Simulation summary

| Compound | Symmetry | Case | measured | Theory | Mean atomic volume [Å³/atom] |
|---|---|---|---|---|---|
| B1 zinc(II) oxide | - | -1% [001] uniaxial strain | unstrained ZnO (P63mc): volume 11.90 Å³/atom (298 K, diffraction) | PET-OMat-S (machine-learned potential) | 10.2 |
| cubic intermetallic Li3Tl | No. 225 | at 1.5 GPa | Li3Tl (Fm-3m) at ambient pressure: volume 18.55 Å³/atom (diffraction) | SOGGA | 16.8 |
| Na3Ag2AuF6 | C2/m | - | - | HISS+SOC | 15.8 |
| CABB double perovskite | - | biaxial ε_∥ = +1%, (001) plane | - | HSE | 37.6 |
| trigonal KYSe2 (potassium yttrium selenide) | No. 164 | - | - | optB88-vdW | 29.3 |
| monoclinic AuCl2HNa4 | No. 10 | - | - | GGA-PBEsol | 21.8 |
| Ba3CaIr2Ag2N2 | Fmmm | - | - | HSE | 24.1 |
| orthorhombic ordered Ge0.125Si0.875 | No. 25 | +3% [001] uniaxial strain | - | Tersoff (force field) | 20.5 |
| cubic LiMgRhH6 (lithium magnesium rhodium hydride) | No. 216 | - | - | GGA-PBEsol | 7.7 |
| AsP3 | R3 | - | - | GGA-PBEsol | 19.2 |
| monoclinic AlCaGaS2Se2 | No. 4 | biaxial ε_∥ = -0.8%, (010) plane | - | LDA | 23.0 |
| trigonal P2Sn2Te5 | No. 164 | - | - | LDA | 26.5 |